First-principles data

[EAM (force field)] body-centered cubic sodium: volume = 39.5 Å³/atom; vs experiment: volume = 37.71 Å³/atom (5 K, diffraction)
[vdW-DF2] trigonal Ga₃P₂As in P3m1: volume = 23.8 Å³/atom